Simulation summary

Formula; Symmetry; System; Functional; Remark; Highest phonon wavenumber at q = 0 (without LO–TO splitting) [1/cm]; expt.
copper bromide CuBr₃; R-3m, no. 166; lattice parameters set to AgBr₃ values; DFT-HSE06; without LO-TO splitting; 164; -
GaAl₃As₃Sb; P3m1, no. 156; +2.4% biaxial strain parallel to (0001), zero out-of-plane strain; DFT-PBEsol; without LO-TO splitting; 347; -
InAl₃P₃Sb; Pmm2, no. 25; (001) biaxial strain, ε = -3%; DFT-PBEsol; without LO-TO splitting; 444; -
Mg₄Hg₂Se₄TeS; Cm, no. 8; -; DFT-PBEsol; without LO-TO splitting; 334; -
La₆Cu₂SiGeSe₁₄; P3, no. 143; uniaxial [1-100] strain of -1.2%; DFT-r2SCAN; "doubtful: the cell may not be fully relaxed; without LO-TO splitting"; 435; -
gadolinium rhodium hydride GdRhH₆; R-3m, no. 166; -; DFT-PBEsol; without LO-TO splitting; 1979; -
AgCuAl₆ intermetallic; Fm-3m, no. 225; -; DFT-PBEsol; without LO-TO splitting; 357; -
potassium vanadium oxide K₃VO₄; I-42m, no. 121; -; LDA+U; without LO-TO splitting; 833; -
CoPt₂Ni intermetallic; P4/mmm, no. 123; -; DFT-PBEsol; without LO-TO splitting; 242; -
ZrAuCu2; Pmm2; -; DFT-PBEsol; without LO-TO splitting; 214; -
HfZrW₂V₄Ge₄; I4mm, no. 107; -; DFT-PBEsol; without LO-TO splitting; 328; -
silver magnesium aluminum telluride AgMg₂AlTe₄; I-42m, no. 121; external pressure of 1.5 GPa; DFT-r2SCAN; without LO-TO splitting; 318; -
low-pressure Mg₃BN₃; -; +1.5% biaxial strain parallel to (0001), zero out-of-plane strain; DFT-HSE06; without LO-TO splitting; 1855; -
potassium silver fluoride KAgF₂; R-3m, no. 166; -; DFT-PBEsol; without LO-TO splitting; 482; -
Rb2PoCl6; I4/m; -; DFT-r2SCAN; without LO-TO splitting; 289; -
iron silicide FeSi₂; P4₂/mnm, no. 136; lattice parameters set to FeGe₂ values; SevenNet-0 (machine-learned potential); without LO-TO splitting; 413; -
wolframite-type NiMoO₄; -; (001) biaxial strain, ε = -1%; DFT-HSE06; "not the ground state; without LO-TO splitting"; 905; unstrained NiMoO4 (P2/c): highest zone-centre phonon = 852 cm⁻¹ (polycrystal, 295 K, Raman spectroscopy)
Zr2VB4; Immm; +1.2% biaxial strain in the (001) plane; PET-OMAD-S (machine-learned potential); without LO-TO splitting; 900; -
chalcopyrite ZnSiAs₂; I-42d, no. 122; external pressure of 1.5 GPa; DFT-r2SCAN; without LO-TO splitting; 405; -
Hg₃CdS₂Se₂; Cmm2, no. 35; -; Stillinger-Weber (force field); without LO-TO splitting; 347; -
BaSb₂Al₂O₇; R32, no. 155; uniaxial [11-20] strain of -2.4%; DFT-r2SCAN; without LO-TO splitting; 992; -
indium gallium zinc oxide InGaZnO₄; R3m, no. 160; uniaxial [1-100] strain of +1.5%; DFT-PBEsol; without LO-TO splitting; 626; -
SrClBr; R-3m, no. 166; (11-20) biaxial strain, ε = +0.5%; DFT-r2SCAN; without LO-TO splitting; 175; -
CaLiBi intermetallic; I4/mmm, no. 139; -; DFT-r2SCAN; without LO-TO splitting; 290; -